DFT results

* Cd2Hg4Se3S3 in P1, +2% biaxial strain in the (010) plane: Stillinger-Weber (force field) volume 27.1 Å³ per atom
* CaAgSn2 in P4/nmm: vdW-DF-cx calculated band gap 0.00 eV
* ZrTi3Se12 in Cm, +1% uniaxial strain along [100], other dimensions held: HSE06+D3 mean distance to the nearest neighbour 2.455 Å, shortest distance from Zr to its first shell of neighbours 2.674 Å, longest distance from Zr to its first shell of neighbours 2.891 Å
* Ti₂TaV₃C₄ in P3̄m1, #164, at 4 gigapascals: r²SCAN density of states within about 0.2 eV of the Fermi level 0.445 states/eV per atom, spin polarisation near the Fermi level 18.28 %, largest spin moment on one atom 0.822 μB
* Cd₅S₂Se₃ in I4/mmm, #139: MVS calculated smallest direct gap 1.796 eV
* C₂H₅N₃O₃ in Cc, #9: rVV10 formation energy -0.45 eV per atom
* Pd₅Ni₇ in Cmmm, #65: HSE06 (remark: doubtful: the cell isn't fully relaxed) formation energy -0.21 eV per atom
* BaV3O8 in C2/m, +2% biaxial strain in the (001) plane, other dimensions held: BEEF-vdW (remark: doubtful: the average over energy may be far from the value at the Fermi level itself, and can even change the other way) density of states within about 0.4 eV of the Fermi level 0.280 states/eV per atom
* Li₃Hg₂In₃Se₈ in P4̄, #81: PET-OMat-S (machine-learned potential) bulk modulus 33 GPa
* PtNi₃Cu₂ in P3̄m1, #164: r²SCAN magnetic moment 0.39 μB per atom
* Ti₂PdS₆ in P1̄, #2: rev-vdW-DF2 (remark: doubtful: the gap is so narrow that the bands may be inverted) electron effective mass 0.32 electron masses
* Zn₂PtO₄ in Cmmm, #65: MACE-MPA-0 (machine-learned potential) bulk modulus 114 GPa
* Ba₃ZnP₂O in P4/mmm, #123: PBEsol calculated smallest direct gap 0.430 eV
* Sr₂OTe in P4/nmm, #129, at 4 gigapascals: B3LYP calculated band gap 3.18 eV
* Co₅GaC₂ in Immm, #71, +1% biaxial strain parallel to (001): PBEsol+DMFT largest lasting moment of a d shell in the paramagnet 0.457 μB, largest instantaneous moment of a d shell 1.518 μB, mass enhancement of the quasiparticles 1.547
* NbPtS₂Se₂ in R3m, #160, at 3 gigapascals: rev-vdW-DF2 density of states within about 0.2 eV of the Fermi level 0.488 states/eV per atom
* CdHg₂ZnS₄ in Fmm2, #42: SevenNet-0 (machine-learned potential) volume 25.1 Å³ per atom
* Ag₂GeS₃ in Cmc2₁, #36: evGW0@r²SCAN calculated band gap 1.82 eV; vs experimental value: band gap = 2.04 eV (powder, UV-vis diffuse reflectance)
* CaCuBi in Pnma: SOGGA bulk modulus 57 GPa
* Mo₃Ru₂ in R3̄m, #166: LAK density of states within about 0.2 eV of the Fermi level 0.746 states/eV per atom
* C₁₀H₈I₂N₂Pt in C2/c, #15, at 0.5 gigapascals: HSE06+D3 lattice constant a 17.31 Å, lattice constant b 9.748 Å, lattice constant c 7.446 Å, density 3.440 g/cm³, mean distance to the nearest neighbour 1.300 Å, shortest distance from C to its first shell of neighbours 1.081 Å
* Zr4AsSe5 in C2/m, +2.4% biaxial strain in the (001) plane: r²SCAN volume 24.6 Å³ per atom
* BaCa3Se4 in Cmmm, on the lattice of BaCa3S4: mBJ calculated band gap 2.48 eV
* PbGeTeO₆ in P6̄c2, #188: SevenNet-l3i5 (machine-learned potential) shear modulus (Hill average) 40.38 GPa, Young's modulus (Hill average) 106.8 GPa, elastic constant C11 206.9 GPa, elastic constant C12 105.5 GPa, elastic constant C13 51.77 GPa, elastic constant C33 125.1 GPa